Calculations on AlB5N4P2 in Cm (at 2 GPa) with DFT (LDA) yield a theoretical Eg (direct) of 1.424 eV. With WC, we obtain for SiO2 in P6422 (+3% biaxial strain in the (0001) plane) a theoretical Eg (direct) of 6.127 eV. When unstrained SiO2 (P42/mnm) is measured, the optical gap is 8.75 eV (single crystal, 290 K, optical absorption threshold). Calculations on Sc4HfGeSi2O14 in Cm with DFT-HSE06 yield a theoretical Eg (direct) of 6.403 eV. With PBE0, we obtain for HfSiO4 in P321 a theoretical Eg (direct) of 6.966 eV.